DFT results

r²SCAN+U predicts that Cs2NiCrCl6 [C2/m] has a V/N of 28.0 Å³/atom.
r2SCAN meta-GGA predicts that Sr2GeS4 [P2_1/m] has an E_f of -1.64 eV/atom.
r2SCAN meta-GGA gives YNi12 [I4/mmm] a magnetic moment per atom of 0.54 Bohr magnetons per atom.
HSEsol gives BaMgTe2 [P2/m] a theoretical E_g^dir of 2.33 eV, a calculated density of 4.53 g/cc and a ΔE vs. competing phases of 110 meV/atom.
r2SCAN meta-GGA predicts that Hf6CuAu [Pm-3] has a magnetic moment per atom of 0.00 Bohr magnetons per atom.
r2SCAN meta-GGA gives cubic double perovskite Rb2NaBiF6 a magnetic moment per atom of 0.00 Bohr magnetons per atom.
DFT (PBEsol) predicts that MgRhGe [P4/nmm] has an E_f of -0.56 eV/atom.
r²SCAN+rVV10 gives ThHfBr8 [I-4m2] a calculated density of 5.90 g/cc, a ΔE vs. competing phases of 98 meV/atom and a cohesion energy of 4.17 eV/atom.
In the lab, AlP (F-43m) shows a smallest direct gap of 3.63 eV (zincblende, 4 K, optical). HSE06 hybrid DFT gives zincblende aluminum monophosphide a theoretical E_g^dir of 4.20 eV.
r²SCAN+U gives Cs2KNiF6 [I4/mmm] (remark: the magnetic order is undecided) a largest atomic magnetic moment of 0.90 μ_B, a saturation magnetic polarisation J_s of 0.07 T and a min(E_non-FM) − E_FM of 0.0 meV per magnetic atom.
r²SCAN+rVV10 gives ArCr2CBr2 [P-3m1] a magnetic moment per atom of 0.00 Bohr magnetons per atom.
r²SCAN+U predicts that Zn4CoO5 [P3m1] has a calculated density of 5.61 g/cc and a ΔE vs. competing phases of 2 meV/atom.
r²SCAN+rVV10 gives Cs2SbICl6 [Fm-3m] a V/N of 36.7 Å³/atom.
DFT (PBEsol) gives KV2F6 [P4/mmm] a calculated density of 3.37 g/cc and a density of states at the Fermi level of 0.48 per eV per atom.
DFT (PBE) predicts that BaB3C3 [Pm-3n] has a magnetic moment per atom of 0.00 Bohr magnetons per atom.
As measured, SrGa2Te4 (Cccm) has a volume of 32.54 Å³/atom (diffraction). r2SCAN meta-GGA predicts that SrGa2Te4 [Cccm] has a V/N of 33.8 Å³/atom.